Simulation summary

According to r2SCAN+rVV10, NiZrGe [Pnma] has a density of states within about 0.4 eV of the Fermi energy of 0.428 states/eV per atom.
According to DFT-HSE06, Mg₂SrBaP₂H₂ [P3m1] (1/1 superlattice) has a ρ of 3.502 g cm⁻³, an avg. NN distance rNN of 2.245 Å, a unit cell dimension a of 4.353 Å, a c of 9.755 Å, a Ba–neighbour distance averaged over the 3 closest atoms of 2.552 Å and a Sr–neighbour distance averaged over the 3 closest atoms of 2.529 Å.
At the WC level, VNbC₂ [P4/mmm] (1/1 superlattice) shows a calculated bandgap of 0.00 eV.
At the DFT (LDA) level, GaZnPd₄Zr₂ [P6̄m2] (2/2 superlattice) (remark: doubtful: it includes the strain energy of another functional's geometry) shows a formation energy per atom of -0.74 eV atom⁻¹.
According to PET-OMat-S (machine-learned potential), CoPdPt6Si2Ge2 [Pm] (1 + 1 superlattice) has a θD from the mean sound velocity of 204.2 K.
According to PET-MAD-S 1.6 (machine-learned potential), AgAu₄Nb [P4/mmm] has a single-crystal elastic constant C44 of 39.30 GPa, a Poisson's ratio (Hill) of 0.376, a longitudinal sound velocity vl (polycrystalline) of 3.353 km s⁻¹, a vt (polycrystal) of 1.495 km s⁻¹ and a θD from the mean sound velocity of 192.5 K.
At the HISS level, L12 Rh₃Ta [Pm3̄m] shows a calculated bandgap of 0.00 eV.
According to GFN1-xTB (tight binding), NbSeS [R3m] (1/1 superlattice) (remark: doubtful: it relaxed to a cell whose proportions differ from the given one's by over 8%) has a single-crystal elastic constant C33 of 215.9 GPa, a single-crystal elastic constant C44 of 17.65 GPa and a Poisson's ratio (Hill) of 0.334.
According to DFT-r2SCAN, KNaNbCl2Br4 [Cm] (1 + 1 superlattice) has a density of states within about 0.4 eV of the Fermi energy of 0.787 states/eV per atom.
At the B3PW91 level, TiZrK₂O₆ [Cm] (1/1 superlattice) shows a calculated bandgap of 4.10 eV.
According to rev-vdW-DF2, GeSeS [P-4m2] (2 + 2 superlattice) has a formation energy per atom of -0.28 eV atom⁻¹.
At the HISS+SOC level, Rh2PtTi2Al2 [P21/m] (2 + 2 superlattice) shows a hole effective mass (harmonic mean over directions) of 0.968 m0.
At the MACE-MPA-0 (machine-learned potential) level, CuCo₂Ti [P4/mmm] shows a mean atomic volume of 12.0 Å3/atom.
According to M06-SX, SiGeS₂Se₂ [C2/m] (1/1 superlattice) has a calculated bandgap of 2.86 eV.
According to DFT-r2SCAN, Ti5V [P-62m] (remark: doubtful: a missing or small moment may come from starting with too little spin, or none) has a formation energy per atom of 0.08 eV atom⁻¹.
At the DFT-r2SCAN level, GaAl₂WTi₂ [C2/m] shows a Ti–neighbour distance averaged over the 16 closest atoms of 3.049 Å.
Experiment gives PbS (Fm-3m) a band gap of 0.41 eV (cubic, 298 K). At the GW (G0W0@r2SCAN) level, galena (lead(II) sulfide) shows a calculated bandgap of 0.80 eV.
At the DFT-HSE06 level, GaAu₃Te₄ [I4̄2m] (remark: doubtful: it includes the strain energy of another functional's geometry) shows a formation energy per atom of -0.15 eV atom⁻¹.
According to DFT-r2SCAN, MnCoSi [Pnma] has a calculated bandgap of 0.00 eV.
At the vdW-DF2 level, SrAu2Sn2 [P4/nmm] (remark: doubtful: it includes the strain energy of another functional's geometry) shows a formation energy per atom of -0.36 eV atom⁻¹.
According to SevenNet-l3i5 (machine-learned potential), PtLaGe₂ [Cmcm] has a mean atomic volume of 21.6 Å3/atom.
According to PET-MAD-S 1.6 (machine-learned potential), Au3Sn [Imm2] has a mean atomic volume of 19.4 Å3/atom.
At the revM06 level, BiCaSbO₄ [Cm] (1/1 superlattice) shows a calculated bandgap of 4.42 eV.
Experiment gives MnS2 (Pa-3) a band gap of 2.0 eV (approximate value quoted from Zhou et al.). According to HSEsol, manganese disulfide [P3̄m1] (remark: doubtful: the gap is so narrow that the bands may be crossed or inverted) has a calculated bandgap of 0.11 eV.